Simulation summary

Measurements on V2CAs (P63/mmc) find a = 3.111, c = 11.39 Å (293 K, powder XRD) and a density of 6.63 g/cm³ (theoretical density from lattice parameters). V2CAs MAX phase was studied in r²SCAN, where its lattice constant a equals 3.113 Å, its lattice constant c equals 11.25 Å, its density equals 6.642 g/cm³, its mean distance to the nearest neighbour equals 2.187 Å and its mean distance from As to its 6 nearest neighbours equals 2.530 Å. NbZrC2 (P4/mmm) was studied in GGA-PBE, where its density equals 7.148 g/cm³, its mean distance to the nearest neighbour equals 2.285 Å, its lattice constant a equals 3.252 Å, its lattice constant c equals 4.571 Å and its mean distance from C to its 6 nearest neighbours equals 2.295 Å. SnZrSSe3 (P3m1) (superlattice with 1/1 periodicity) was studied in DFT-LDA (remark: doubtful: the gap is so narrow that the bands may be inverted), where its electron effective mass equals 0.38 m_e. CdLaLiSbAs (Pmmm) (superlattice with 2/2 periodicity) was studied in r²SCAN, where its density equals 6.262 g/cm³, its mean distance to the nearest neighbour equals 2.907 Å, its lattice constant a equals 4.218 Å, its lattice constant b equals 6.683 Å, its lattice constant c equals 17.12 Å and its mean distance from As to its 5 nearest neighbours equals 2.834 Å. A free-standing 2D crystal of indium(III) sulfide (In2S3) (parallel-stacked bilayer, S on top of S) was studied in PBE+D3(BJ), where its computed smallest direct gap equals 1.106 eV. Within GGA-PBEsol, NiPdPtCo (Pmmm) is found to have a density of 13.63 g/cm³, a mean distance to the nearest neighbour of 2.599 Å, a lattice constant a of 3.591 Å, a lattice constant b of 3.757 Å, a lattice constant c of 3.785 Å and a mean distance from Co to its 12 nearest neighbours of 2.625 Å. As measured, NaCl (Fm-3m) has a band gap of 8.5 eV (NaCl type). halite (table salt) was studied in PBE0@PBE, where its computed band gap equals 7.3 eV. A free-standing 2D crystal of BiSbSe3 was studied in r2SCAN+D3(BJ), where its formation energy equals -0.3 eV/atom. A sheet of GaSe (two layers, turned 180°, Se over Se) was studied in MACE-MPA-0+D3(BJ) (machine-learned potential), where its binding energy of the two layers equals 0.168 J/m². Within PET-OMat-S (machine-learned potential), ZrHfGeSiS2 (P-4m2) (superlattice with 2/2 periodicity) is found to have a formation energy of -1.1 eV/atom. WMoSi2C4 (P3m1) (superlattice with 2/2 periodicity) was studied in GGA-PBEsol, where its volume equals 12 Å³/atom. When BaTiO3 (Pm-3m) is measured, the band gap is 3.41 eV (thermal gap from high-temperature equilibrium conductivity (above 600 C), conductivity minimum vs PO2). Within DFT-LDA, cubic BTO is found to have a computed band gap of 1.8 eV. MoZr2HfN4 (Cm) was studied in GGA-PBEsol, where its computed band gap equals 0.0 eV. Within GGA-PBEsol, WMoTi2C2 (P3m1) (superlattice with 2/2 periodicity) is found to have a density of states within about 0.4 eV of the Fermi level of 0.532 states/eV per atom. In the lab, InGaO3 (P63/mmc) shows a volume of 11.42 Å³/atom (diffraction). hexagonal InGaO3 (P63/mmc) was studied in DFT-LDA, where its volume equals 11 Å³/atom. Within PBE+D3(BJ), a free-standing 2D crystal of cadmium(II) chloride (CdCl2) (180°-twisted bilayer, Cl-on-Cl stacking) is found to have a lattice constant a of 3.841 Å, a mean distance to the nearest neighbour of 2.657 Å, a height between the outermost atoms of 9.475 Å and a spacing of the two layers' centres of 6.547 Å. Within r²SCAN, NbZrN2 (C2/m) is found to have a computed band gap of 0.0 eV. TiHfB2 (Pmc2_1) was studied in GGA-PBEsol, where its formation energy equals -0.8 eV/atom. Within GGA-PBEsol, Ga2InP3 (P3m1) is found to have a hole mass (harmonic mean over directions) of 0.195 m_e. Within r2SCAN+rVV10, a free-standing 2D crystal of boron phosphide (BP) (180°-twisted bilayer, B-on-B stacking) is found to have a computed smallest direct gap of 0.645 eV. Within PBE+D3(BJ), a free-standing 2D crystal of titanium ditelluride (TiTe2) (bilayer, 180° twist, Te above subsurface Te) is found to have a density of states within about 0.2 eV of the Fermi level of 0.490 states/eV per atom and a binding energy of the two layers of 0.549 J/m². Within r2SCAN+D3(BJ), a free-standing 2D crystal of GaInS2 (bilayer, one layer rotated by 180°, S directly above In) (remark: doubtful) is found to have an ionization potential of 6.7 eV. A free-standing 2D crystal of indium monoselenide (InSe) was studied in PBE+D3(BJ), where its formation energy equals -0.4 eV/atom. A free-standing 2D crystal of boron nitride (BN) (bilayer, 180° twist, N above a hollow site) was studied in r2SCAN+rVV10, where its ionization potential equals 6.1 eV.